With PBEsol, we obtain for Mn3Se2Te in P3m1 an average volume per atom of 22.7 A^3/atom.

Calculations on In2NAs in P3m1 with vdW-DF yield an average volume per atom of 23.9 A^3/atom.

With PBE, we obtain for CoPtNi2Al4 in I4/mmm (-1.5% biaxial strain parallel to (001)) an average volume per atom of 12.7 A^3/atom.

Calculations on Sr2AlTaO6 (strontium aluminum tantalate) in P4/mmm with PBEsol yield an average volume per atom of 12.0 A^3/atom.

Calculations on A15 Ti3Ir (-3% biaxial strain parallel to (111)) with MACE-MPA-0 (machine-learned potential) yield an average volume per atom of 15.1 A^3/atom. Measurements on unstrained Ti3Ir (Pm-3n) find a volume of 15.64 Å³/atom (diffraction).

With GFN1-xTB (tight binding), we obtain for NiSi (nickel monosilicide) in P63/mmc an average volume per atom of 14.2 A^3/atom. In experiments on NiSi (Pnma), the volume is 12.15 Å³/atom (diffraction).

With PBEsol, we obtain for CdInGaSe4 in I-4 an average volume per atom of 27.0 A^3/atom.

With PBE, we obtain for InAl3Sb4 in Amm2 (-1% uniaxial strain along [001]) an average volume per atom of 31.6 A^3/atom.

With PET-OMat-S (machine-learned potential), we obtain for Cd3F2Br4 in I4/mmm an average volume per atom of 31.7 A^3/atom.

Calculations on FeSi-type ruthenium monosilicide in P213 (+1.5% strain applied along the [111] axis) with vdW-DF-cx yield an average volume per atom of 13.3 A^3/atom.

With PET-OMat-S (machine-learned potential), we obtain for BaTeF6 in Fdd2 (+1% strain applied along the [010] axis) an average volume per atom of 17.4 A^3/atom. As measured, unstrained BaTeF6 (Fdd2) has a volume of 16.11 Å³/atom (diffraction).

With PBE+D3(BJ), we obtain for SbVCl4I4 in Pmmm an average volume per atom of 30.2 A^3/atom.